hybrid DFT (HSE06) run on Cd3Al3Rh4Ir2 (Pmmm) finished: formation energy from the elements = -0.74 eV/atom
DFT (r2SCAN) run on Pd2Co5 (Immm), FM spin arrangement finished: magnetic moment = 1.41 Bohr magnetons per atom
DFT (PBEsol) run on Ti4C3 (R-3m) finished: bulk modulus B = 184 GPa
DFT (r2SCAN) run on Ir4Mg2SrSi4 (I-42m), under 2.5 GPa finished: DOS near EF (about ±0.4 eV) = 0.365 states/eV per atom
DFT (PBEsol) run on ZnSc2Sb4 (P-4m2), biaxial ε∥ = -1.6%, (001) plane (remark: doubtful: the k-mesh, or the interpolation on it, may be too coarse) finished: DOS near EF (about ±0.2 eV) = 0.321 states/eV per atom
DFT (LDA) run on Al2MnV (P4/mmm), biaxial ε∥ = -3%, (001) plane finished: magnetic moment = 0.57 Bohr magnetons per atom
r²SCAN+rVV10 run on SnPbS2 (Amm2) finished: calculated direct band gap = 1.128 eV
DFT (PBEsol) run on FeCsSb (P4/nmm), under 4 GPa finished: DOS near EF (about ±0.2 eV) = 1.018 states/eV per atom, max. atomic spin moment ms = 1.888 μB
GW (G₀W₀@r²SCAN) run on C12H24N2S2 (P-1), under 1.5 GPa finished: calculated direct band gap = 4.354 eV
DFT (r2SCAN) run on Zr4VC3N2 (R-3m) finished: volumetric mass density = 6.725 g cm⁻³, mean distance to the closest neighbouring atom = 2.262 Å, length of lattice vector a = 3.234 Å, c-axis length = 39.24 Å, V-site bond length averaged over the 6 nearest neighbours = 2.188 Å
BEEF-vdW run on NiAs-type palladium monotelluride finished: average volume per atom = 22.6 Å^3/atom [lab value: volume 21.17 Å³/atom (diffraction)]
evGW0@PBEsol run on Al2Ga3P4Sb (Imm2), biaxial ε∥ = +4.5%, (001) plane finished: calculated energy band gap = 1.16 eV